CaCl6GeNa2 in R3, rhombohedral (at a pressure of 2 GPa) was studied in DFT-LDA, where its theoretical E_gap equals 3.87 eV.
ZnAlSbTe in R3m was studied in DFT (PBEsol), where its bulk elastic modulus equals 51 GPa.
Within hybrid DFT (HSE06), intermetallic PdSn2 in Fm-3m, cubic (remark: doubtful) is found to have a density of states within about 0.4 eV of the Fermi energy of 0.298 states/eV per atom.
intermetallic Ti2CuAl in P4/mmm, tetragonal was studied in DFT-LDA, where its ΔH_f equals -0.26 eV per atom.
CaEuGe6PdPt in Amm2, orthorhombic was studied in DFT (PBEsol), where its magnetic moment per atom equals 0.67 μ_B/atom.
AlAs2B5N4 in P3m1, trigonal was studied in DFT (r2SCAN), where its ρ_calc equals 4.304 g/cm3, its mean nearest-neighbour (NN) spacing equals 1.654 Å, its lattice parameter a equals 2.943 Å, its c equals 14.76 Å and its average B-site bond length (first coordination sphere) equals 1.707 Å.
In experiments on NiP2 (C2/c), the volume is 14.50 Å³/atom (diffraction). Within DFT (r2SCAN), the nickel phosphide NiP2 in P2_1/c, monoclinic is found to have a cell volume per atom of 14.0 Å^3/atom.
Within DFT (PBEsol), BCuHgO4Zn in I-4, tetragonal is found to have a density of states within about 0.2 eV of the Fermi energy of 0.477 states/eV per atom, a spin polarization near E_F of -49.15 % and a largest local magnetic moment (spin contribution) of 0.104 μB.
Within GFN1-xTB (tight binding), Be3MgSeTe3 in R3m, rhombohedral is found to have an elastic tensor component C44 of 35.63 GPa, a Voigt-Reuss-Hill Poisson ratio ν_VRH of 0.271, a longitudinal sound velocity v_l (polycrystalline) of 5.356 km/s, a shear sound speed (polycrystalline) of 3.001 km/s and a Debye temperature derived from elastic moduli of 356.0 K.
Within DFT (PBEsol), Al7As2Sb5 in R3m, rhombohedral is found to have a shear sound speed (polycrystalline) of 2.744 km/s and a Debye temperature derived from elastic moduli of 301.9 K.
In the lab, AlFe (Pm-3m) shows an ordered moment of 0 μB (for Fe). CsCl-type AlFe was studied in WC+SOC, where its density of states within about 0.2 eV of the Fermi energy equals 1.103 states/eV per atom, its average v_F equals 3.061 10⁵ m/s and its largest local magnetic moment (spin contribution) equals 0.728 μB.
Within DFT-LDA, GeInS3 in C2/m, monoclinic (biaxially strained by -2% in the (001) plane) is found to have a cell volume per atom of 21.2 Å^3/atom.
AsCdInS in R3m, rhombohedral (-0.75% uniaxial deformation along [0001]) was studied in DFT (r2SCAN), where its elastic strain energy equals 0.441 meV atom⁻¹ and its uniaxial stress (+ tensile, − compressive) equals -0.619 GPa.
Within DFT (PBEsol), the calcium molybdenum oxide Ca3MoO6 in R-3, rhombohedral is found to have a low-frequency dielectric constant of 16.5.
Within DFT (r2SCAN), SnGe in P-3m1 (at 4 GPa) (remark: doubtful) is found to have a (ρλ)_c of 67.91 10⁻¹⁶ Ω m².
Within hybrid DFT (HSE06), Co3Ni in Pm-3m (at 4.5 GPa) is found to have a theoretical E_gap of 0.00 eV.